DFT results

Within OFR2, Ba3OS2 in P-3m1, #164 is found to have a computed band gap of 2.13 eV.
Within PBE0+SOC, monoclinic aluminium niobate (uniaxially strained by +3% along [010], zero transverse strain) is found to have a computed band gap of 5.78 eV.
Within r2SCANh, tin carbide in P4_2/mnm, #136 (+0.5% uniaxial strain parallel to [001]) is found to have a computed band gap of 1.76 eV.
Within r²SCAN, the Mo-Pt-Al compound MoPt3Al2 in P4/mmm, #123 (keeping the MoRu3Al2 lattice) is found to have a computed band gap of 0.00 eV.
Within AK13, CuPt-ordered InAlP2 in R3m (at 4 GPa) is found to have a computed band gap of 2.45 eV. Experiment gives Al0.5In0.5P (alloy, F-43m) a smallest direct gap of 2.69 eV (film, 5 K).
Within HISS, stannite-type Cu2HgSnS4 (+2% uniaxial strain parallel to [110]) is found to have a computed band gap of 1.29 eV. Experiment gives unstrained Cu2HgSnS4 (I-42m) a band gap of 0.9 eV (powder, diffuse reflectance).
Within CAM-B3LYP, zinc tin oxide (ZnSn3O4) in Pmm2, #25 is found to have a computed band gap of 3.47 eV.
B3N2P in Imm2 was studied in GW (G₀W₀@HSE06), where its computed band gap equals 1.95 eV.
Ca4PSbBr2 in P2/m (on the lattice of Ca4PAsBr2) was studied in HSE, where its computed band gap equals 1.38 eV.
sodium thallium cadmium selenide (NaTlCdSe2) in C2/m, #12 (keeping the NaTlCdTe2 lattice) was studied in HSE, where its computed band gap equals 1.68 eV.
Within PBE0@PBE, ordered Si0.5Sn0.5 in P6_3mc, #186 (under an applied pressure of 4 GPa) is found to have a computed band gap of 1.52 eV.
BaIrSiO6 in P312, #149 was studied in HSE03 (remark: doubtful), where its computed band gap equals 0.71 eV.
Within HISS, CaPtSiGe2 in I4mm, #107 is found to have a computed band gap of 0.00 eV.
Within Hartree-Fock, ordered TiPtGe0.5Si0.5 in P-4m2, #115 (-1.2% equibiaxial strain in (001)) is found to have a computed band gap of 6.02 eV.
Within r²SCAN, lanthanum nickel oxide (LaNiO3) in R-3c, #167 is found to have a computed band gap of 0.00 eV. As measured, LaNiO3 (R-3c) has a band gap of 0 eV (a metal, no gap).
ordered Sc0.25Al0.75N in Pm, #6 (+1% equibiaxial strain in (100)) was studied in HSE, where its computed band gap equals 4.83 eV.